La$_4$Bi$_2$O (space group P4/nmm, no. 129) / r2SCAN+rVV10, for its lowest face / surface formation energy per unit area 0.62 J m-2 / work function 2.23 eV
SrCoGe3 (space group I4mm), (100) surface / RPBE / DFT-RPBE CO adsorption energy -1.72 eV
Ga8SbAs7 (space group F-43m) / r2SCAN / modulus of rigidity 45 GPa / modulus of elasticity 111 GPa
YMoN$_2$ (space group Pnma, no. 62), dilute solid solution of sulfur / r2SCAN / solution energy of S on the N site -0.16 eV / solution energy of S on the N site at saturation 2.05 eV / change in supercell volume on replacing one nitrogen atom with sulfur 11.0 Å^3
K4U3O10 (space group I4/mmm) / r2SCAN / magnetization M 0.0 Bohr magnetons per atom
Sc$_6$Ga$_2$N (space group Fm$\bar{3}$m, no. 225) / r2SCAN / theoretical bandgap energy 0.0 eV
ordered In$_{0.125}$Ga$_{0.875}$Sb (space group F$\bar{4}$3m, no. 216), fluorine interstitial (F$_{i}$) / r2SCAN+rVV10 / binding energy of a single interstitial F atom 2.45 eV / volume change on inserting one F atom 1.7 Å^3 / ΔM$_{tot}$ of the cell on adding one F atom 0.00 μB
Ba$_2$Y$_2$O$_5$ (space group Ima2, no. 46) / r2SCAN / D$_{calc}$ 5.29 g/cm³ / energy relative to competing phases 53 meV/atom / cohesive energy (E$_{coh}$) 6.30 eV per atom
Cu$_3$PS$_4$ (space group Pmn2$_1$, no. 31) / r2SCAN / average volume per atom 17 Å³/atom [lab value: volume = 17.52 Å³/atom (diffraction)]
Pb$_2$Y$_2$O$_7$ (space group Fd$\bar{3}$m, no. 227), (110)-oriented surface / r2SCAN / E$_{surf}$ 1.1 J m-2
Hf$_3$Nb$_2$Ga$_3$ (space group P6$_3$/mcm, no. 193) / r2SCAN / average volume per atom 18 Å³/atom [lab value: volume = 18.30 Å³/atom (diffraction)]
Ge-III / r2SCAN / average volume per atom 21 Å³/atom [lab value: volume = 20.45 Å³/atom (diffraction)]
Ca$_2$Hf$_7$O$_{16}$ (space group R$\bar{3}$, no. 148), beryllium interstitial (Be$_{i}$) / r2SCAN / binding energy of a single interstitial Be atom -1.95 eV / volume change on inserting one Be atom 3.7 Å^3 / ΔM$_{tot}$ of the cell on adding one Be atom 0.00 μB
LiCa$_2$FeN$_2$ (space group P4$_2$/mnm, no. 136), (101)-oriented surface / r2SCAN (remark: may be polar) / E$_{surf}$ 1.1 J m-2
SrAlH$_5$ (space group Pnma, no. 62) / HSE06 / theoretical direct gap E$_g$^dir 4.25 eV / theoretical fundamental gap including spin–orbit effects 4.22 eV
Ca$_2$BeN$_2$ (space group I4/mmm, no. 139), neutral beryllium vacancy (VBe), Be-rich regime / r2SCAN / energy of formation 4.7 eV